According to DFT (PBEsol), SnGe2Se2Te in Cmc21 has a vt (polycrystal) of 1.857 km s⁻¹ and a Debye temperature derived from elastic moduli of 206.2 K.

At the SevenNet-0 (machine-learned potential) level, SrBa2STeSe in Pm shows a vt (polycrystal) of 2.008 km s⁻¹ and a Debye temperature derived from elastic moduli of 201.3 K.

According to EAM (force field), Co3NiAg2Al15 in Cm (remark: doubtful: it relaxed to a cell whose proportions differ from the given one's by over 8%) has a vt (polycrystal) of 2.944 km s⁻¹ and a Debye temperature derived from elastic moduli of 393.6 K.

According to PET-OMat-S (machine-learned potential), ZnMg5Ba3Sb6 in P31m has a vt (polycrystal) of 2.214 km s⁻¹ and a Debye temperature derived from elastic moduli of 229.0 K.

At the MACE-MPA-0 (machine-learned potential) level, ZrHf3Ba6O14 in Amm2 shows a vt (polycrystal) of 3.073 km s⁻¹ and a Debye temperature derived from elastic moduli of 401.4 K.

At the MACE-MPA-0 (machine-learned potential) level, NbTaIn2O8 in C2 shows a vt (polycrystal) of 2.974 km s⁻¹ and a Debye temperature derived from elastic moduli of 426.3 K.

According to DFT (PBEsol), W2ZrO8 in C2/m has a vt (polycrystal) of 2.083 km s⁻¹ and a Debye temperature derived from elastic moduli of 265.6 K. In the lab, W2ZrO8 (P213) shows a Debye temperature of 333 K (0 K, from elastic constants, resonant ultrasound).

At the MACE-MPA-0 (machine-learned potential) level, ZrHf3O8 in Pm shows a vt (polycrystal) of 2.850 km s⁻¹ and a Debye temperature derived from elastic moduli of 438.5 K.